First-principles data

We ran Stillinger-Weber (force field) on trigonal ordered Hg0.5Zn0.5S (space group P3m1) (ε_biax = +1% in the (10-10) plane) (remark: without LO-TO splitting) and found that its ω_max(Γ) is 443 1/cm. We ran DFT (LDA) on LaCu2 (space group P6/mmm) and found that its wavenumber of the lowest-lying optical phonon at the Brillouin zone centre (negative if imaginary) is 116.4 1/cm. We ran PBE0+D3(BJ)-ATM on ZnCdGaAl3O8 (space group R3m) and found that its computed direct gap E_g,dir is 5.380 eV. We ran Stillinger-Weber (force field) on Hg6S2Se3Te (space group P3m1) (+2% biaxial strain in the (0001) plane) and found that its strain energy is 5.686 meV atom⁻¹ and its mean biaxial stress (tension positive) is 1.629 GPa. We ran DFT-PBEsol on monoclinic ordered W0.5Mo0.5GeSi (space group C2/m) (ε_biax = -1.5% in the (010) plane) and found that its lattice constant a is 8.493 Å, its unit-cell edge length b is 3.283 Å, its lattice parameter c is 6.412 Å, its ρ is 9.642 g/cm³, its ⟨d_NN⟩ is 2.603 Å and its minimum distance from Mo to its nearest neighbors is 2.637 Å. When trigonal Pt3TeSe5 (space group P31m) (+3% uniaxial strain parallel to [11-20]) is calculated with rev-vdW-DF2, the avg. transverse strain ε_T is -1.147 %. We ran DFT-r2SCAN on Lu (space group P63/mmc) (+2% biaxial strain in the (0001) plane) and found that its V/N is 30.1 Å³/atom. In the lab, unstrained Lu (P63/mmc) shows a volume of 29.69 Å³/atom (diffraction). When orthorhombic TiTaSi4 (space group F222) (ε_biax = -2% in the (010) plane) is calculated with DFT-r2SCAN, the V/N is 13.7 Å³/atom.